{"compound": "Hf2Ti2S4TeSe3", "system": "sheet, -0.75% uniaxial strain along a shortest lattice vector", "method": "r²SCAN", "computed VBM–CBM gap [eV]": 0.17}
{"compound": "SnPt2Sb2Te6", "space_group": "R3m", "method": "PW91", "computed VBM–CBM gap [eV]": 0.00}
{"compound": "ZrS2", "system": "sheet, +2% biaxial strain in its plane", "method": "GFN1-xTB (tight binding)", "computed VBM–CBM gap [eV]": 1.02}
{"compound": "Mg2InVO6", "space_group": "Cc", "method": "PBE", "computed VBM–CBM gap [eV]": 2.17}
{"compound": "In4YSb3N8", "space_group": "P3m1", "method": "revTPSS", "computed VBM–CBM gap [eV]": 0.00}
{"compound": "TiCoTe4", "space_group": "P2/m", "method": "SCAN", "computed VBM–CBM gap [eV]": 0.00}
{"compound": "GaAlO3", "space_group": "R3c", "method": "revPBE", "computed VBM–CBM gap [eV]": 4.05, "experiment": "GaAlO3 (alloy, R-3c): band gap 6.45 eV (film, XPS energy-loss onset)"}
{"compound": "Ba2ZrTiO6", "space_group": "P4/mmm", "system": "+1.6% uniaxial strain along [001]", "method": "PBE", "computed VBM–CBM gap [eV]": 2.21, "experiment": "unstrained Ba2ZrTiO6 (alloy, Pm-3m): band gap 3.3 eV (diffuse reflectance)"}
{"compound": "tausonite (SrTiO3)", "system": "+1.6% biaxial strain in the (001) plane", "method": "PW91", "computed VBM–CBM gap [eV]": 1.74, "experiment": "unstrained SrTiO3 (Pm-3m): band gap 3.2 eV (298 K)"}
{"compound": "CsK3Cl4", "space_group": "Pm-3m", "system": "-1.6% biaxial strain in the (001) plane", "method": "PBE", "computed VBM–CBM gap [eV]": 4.60}
{"compound": "GaAlN2", "space_group": "P3m1", "method": "PBEsol", "computed VBM–CBM gap [eV]": 2.85}
{"compound": "Ga2O3", "space_group": "R-3", "system": "+1.2% uniaxial strain along [0001]", "method": "PBE0@PBE", "computed VBM–CBM gap [eV]": 5.10, "experiment": "unstrained Ga2O3 (C2/m): band gap 4.9 eV (direct)"}